DFT results

Task: estimate the DFT-PBEsol result for AlB2-type ScB2 [P6/mmm].
Answer: lattice constant a 3.128 Å, lattice constant c 3.489 Å, density 3.739 g/cm³, mean distance to the nearest neighbour 2.041 Å and mean distance from Sc to its 12 nearest neighbours 2.511 Å
Experiment gives ScB2 (P6/mmm) a = 3.15, c = 3.504 Å (single crystal, 213 K, single-crystal X-ray diffraction) and a density of 3.665 g/cm³ (AlB2 type, calculated from lattice constants, X-ray).

Q: What does GW (G0W0 from PBE) give for potassium peroxide (KO) [P6$_3$/mmc]?
A: The theoretical band gap is 5.10 eV.

Task: estimate the DFT (LDA) result for BAlP2 [P3m1] (remark: doubtful: the gap is so narrow that the bands may be inverted).
Answer: hole mass (harmonic mean over directions) 0.413 m_e

Q: What does RPBE give for Li3Sb [Fm-3m]?
A: The volume is 18.4 Å³ per atom.
In experiments on it, the volume is 17.64 Å³/atom (diffraction).

Q: What does DFT-PBE give for AuCu3-type ScIn$_3$ [Pm$\bar{3}$m] (remark: doubtful)?
A: The mean Fermi velocity is 6.183 10⁵ m/s.

Task: estimate the PW91 result for wurtzite AlN [P63mc] (at 15 GPa).
Answer: theoretical band gap 4.76 eV
Experimentally, AlN (P63mc) at ambient pressure has a band gap of 6.3 eV (direct).

Q: What does PET-OMAD-S (machine-learned potential) give for auricupride (AuCu$_3$)?
A: The formation energy is -0.05 eV per atom.
Experimentally, it has a formation enthalpy of -29 kJ/mol, or -0.074 eV/atom (320 K).

Q: What does DFT-PBEsol give for titanium dicarbide (TiC$_2$) [P6/mmm]?
A: The lowest optical phonon at the zone centre (negative if imaginary) is -443.0 cm⁻¹.

Q: What does DFT-PBEsol give for InAlP2 [P-4m2] (+0.8% uniaxial strain along [110])?
A: The mean transverse strain is -0.280 %.

Q: What does DFT-PBEsol give for beryllium (Be) [P6$_3$/mmc]?
A: The lattice constant a is 2.255 Å, the lattice constant c is 3.557 Å, the density is 1.910 g/cm³ and the mean distance to the nearest neighbour is 2.204 Å.
Experiment gives Be (P63/mmc) a = 2.286, c = 3.583 Å (hcp, 291 K) and a density of 1.848 g/cm³ (α, hexagonal, 293 K).

Q: What does DFT (LDA) give for TiTaCu$_2$ [P4/mmm]?
A: The density of states within about 0.2 eV of the Fermi level is 1.140 states/eV per atom, the mean Fermi velocity is 2.086 10⁵ m/s and the largest spin moment on one atom is 0.000 μB.

Task: estimate the DFT-PBEsol result for germanium disulfide (GeS$_2$) [I$\bar{4}$2d] (lattice parameters set to GeSe$_2$ values).
Answer: mean distance to the nearest neighbour 2.253 Å and mean distance from the S site to its 2 nearest neighbours 2.253 Å

Q: What does DFT-PBEsol give for Ti$_2$RuAl [P4/mmm]?
A: The elastic constant C13 is 141.8 GPa, the elastic constant C33 is 180.2 GPa, the elastic constant C44 is 76.00 GPa, the Poisson's ratio (Hill average) is 0.349, the longitudinal speed of sound in a polycrystal is 6.102 km/s and the transverse speed of sound in a polycrystal is 2.935 km/s.

Task: estimate the DFT-PBE result for TiTaC$_2$ [P4/mmm].
Answer: density of states within about 0.2 eV of the Fermi level 0.293 states/eV per atom and mean Fermi velocity 7.013 10⁵ m/s

Task: estimate the DFT (LDA) result for Al$_2$NP [R$\bar{3}$m].
Answer: density of states within about 0.2 eV of the Fermi level 0.208 states/eV per atom, mean Fermi velocity 8.437 10⁵ m/s, shear modulus (Hill average) 57.85 GPa, Young's modulus (Hill average) 154.6 GPa, elastic constant C11 205.4 GPa and elastic constant C12 127.6 GPa

Q: What does PET-OMat-S (machine-learned potential) give for ZrTaN$_2$ [P$\bar{6}$m2]?
A: The elastic constant C44 is 126.4 GPa, the Poisson's ratio (Hill average) is 0.278, the longitudinal speed of sound in a polycrystal is 6.714 km/s, the transverse speed of sound in a polycrystal is 3.724 km/s and the elastic Debye temperature is 550.0 K.

Task: estimate the DFT-r2SCAN result for CaPd$_5$ [P6/mmm].
Answer: density of states within about 0.2 eV of the Fermi level 0.852 states/eV per atom, Drude plasma energy (mean over directions) 5.042 eV, Drude plasma energy (in the basal plane) 4.661 eV, Drude plasma energy (along c) 5.729 eV, resistivity times mean free path, ρλ (mean over directions) 9.376 10⁻¹⁶ Ω m² and resistivity times mean free path, ρλ (in the basal plane) 11.88 10⁻¹⁶ Ω m²

Task: estimate the DFT-PBEsol result for HfMo$_3$N$_4$ [P$\bar{6}$m2].
Answer: bulk modulus 336 GPa

Task: estimate the PBE+D3(BJ) result for rock-salt KCl [Fm-3m].
Answer: volume 31.0 Å³ per atom
Experiment gives it a volume of 31.08 Å³/atom (298 K, diffraction).

Q: What does DFT-r2SCAN give for Ga$_3$Ni$_2$ [P$\bar{3}$m1] (remark: doubtful: it includes the strain energy of another functional's geometry)?
A: The formation energy is -0.44 eV per atom.

Task: estimate the MACE-MPA-0+D3(BJ) (machine-learned potential) result for GaBP2 [P3m1] (+3% biaxial strain in the (0001) plane).
Answer: volume 15.8 Å³ per atom

Q: What does DFT-PBEsol give for cubic Laves phase YRh$_2$?
A: The volume is 17.2 Å³ per atom.
When it is measured, the volume is 17.49 Å³/atom (diffraction).

Q: What does PET-OMAD-S (machine-learned potential) give for Mg$_4$Ni$_3$AgSb$_4$ [P$\bar{4}$3m]?
A: The shear modulus (Hill average) is 40.14 GPa, the Young's modulus (Hill average) is 103.2 GPa, the highest zone-centre vibration of the computed cell is 262.8 cm⁻¹, the energy of mixing from MgNiSb and MgAgSb in the F-43m structure is 5.783 meV/atom, the Poisson's ratio (Hill average) is 0.285 and the longitudinal speed of sound in a polycrystal is 4.611 km/s.

Task: estimate the PET-MAD-S 1.6 (machine-learned potential) result for hcp rhenium ((10$\bar{1}$0) in-plane biaxial strain of +3%).
Answer: energy relative to the unstrained cell 42.21 meV/atom and mean in-plane stress, positive in tension 15.86 GPa

Task: estimate the DFT-PBEsol result for silver indium telluride chalcopyrite.
Answer: formation energy -0.22 eV per atom
Experiment gives it a formation enthalpy of -115.1 kJ/mol (powder, 298 K, solid-state EMF at 420-489 K).

Q: What does Stillinger-Weber (force field) give for Cd2HgSeTe2 [I-4m2]?
A: The shear modulus (Hill average) is 20.48 GPa, the Young's modulus (Hill average) is 53.46 GPa, the elastic constant C11 is 74.75 GPa, the elastic constant C12 is 26.81 GPa, the elastic constant C13 is 35.31 GPa and the elastic constant C33 is 67.69 GPa.

Q: What does TPSS give for Ag$_3$Ir [Pm$\bar{3}$m]?
A: The theoretical band gap is 0.00 eV.

Task: estimate the PBE+D3(BJ) result for AlBAs$_2$ [P$\bar{4}$m2].
Answer: theoretical band gap 0.67 eV

Q: What does DFT-r2SCAN give for TaNbMoC$_2$ [R3m] (lattice parameters set to TaVMoC$_2$ values)?
A: The density of states within about 0.2 eV of the Fermi level is 0.429 states/eV per atom, the Drude plasma energy (mean over directions) is 6.104 eV, the Drude plasma energy (in the basal plane) is 5.655 eV, the Drude plasma energy (along c) is 6.916 eV, the resistivity times mean free path, ρλ (mean over directions) is 8.572 10⁻¹⁶ Ω m² and the resistivity times mean free path, ρλ (in the basal plane) is 9.456 10⁻¹⁶ Ω m².

Task: estimate the RPBE result for Pt$_3$Ir [P$\bar{6}$m2] (lattice parameters set to Ru$_3$Ir values).
Answer: density of states within about 0.2 eV of the Fermi level 1.633 states/eV per atom and mean Fermi velocity 3.143 10⁵ m/s

Task: estimate the PET-OMAD-S (machine-learned potential) result for CaCd$_3$O$_4$ [Pm$\bar{3}$m].
Answer: volume 13.1 Å³ per atom

Task: estimate the PET-OMAD-S (machine-learned potential) result for chalcopyrite zinc tin arsenide [I$\bar{4}$2d].
Answer: volume 25.1 Å³ per atom
Experiment gives it a volume of 25.04 Å³/atom (diffraction).